crystal	symmetry	system	method	remark	result	experiment
hexagonal HfS	#194	-	GGA-PBEsol	-	C13 103.7 GPa; C33 318.8 GPa; C44 175.8 GPa; Hill-averaged Poisson ratio 0.239; longitudinal acoustic velocity (polycrystalline average) 5.335 km s⁻¹; polycrystalline transverse sound velocity 3.126 km s⁻¹	-
WPd9Au2	I4/mmm	-	LDA	doubtful	average DOS within approximately ±0.4 eV of the Fermi level 0.919 states/eV per atom	-
orthorhombic YbNiIn₂	#63	-	r²SCAN+SOC	-	average DOS within approximately ±0.2 eV of the Fermi level 3.474 states/eV per atom	-
BaAu2HfSe4	I222	-	r²SCAN	-	heat of formation -1.2 eV per atom	-
Te3As4	R-3m	+2.4% biaxial strain in the (0001) plane, other dimensions held	HSE06+D3(BJ)	-	average DOS within approximately ±0.2 eV of the Fermi level 0.057 states/eV per atom	-
C4H3OsO4P	Cc	-	GGA-PBEsol	doubtful: it includes the strain energy of another functional's geometry	heat of formation -0.4 eV per atom	-
tetragonal MnFe₈Co₃Pt₄	#99	-	PET-OMat-S (machine-learned potential)	-	C44 102.0 GPa; Hill-averaged Poisson ratio 0.335; longitudinal acoustic velocity (polycrystalline average) 4.922 km s⁻¹; polycrystalline transverse sound velocity 2.450 km s⁻¹; Debye characteristic temperature from elastic data 350.8 K	-
monoclinic ordered AgNbSe₀.₅S₂.₅	#8	at 3 GPa	r²SCAN	-	ρ 5.637 g/cm^3; average nearest-neighbor distance 2.433 Å; mean bond length between the Nb site and its 6 nearest neighbours 2.499 Å	-
orthorhombic ordered Ge₀.₅Sn₀.₅P₀.₅As₀.₅	#24	-	TASK	-	average DOS within approximately ±0.2 eV of the Fermi level 0.186 states/eV per atom	-
cubic Ti₃Pt	#223	-	r²SCAN	-	V/N 16 Å³ per atom	volume 15.91 Å³/atom (diffraction)
monoclinic Fe₇Ni₃	#12	-1% axial strain in the [001] direction	HISS	-	calculated energy band gap 0.0 eV	-
Ta3Cr3C2N4	P3m1	-	HSE12s	-	net magnetic moment μ 0.6 μB per atom	-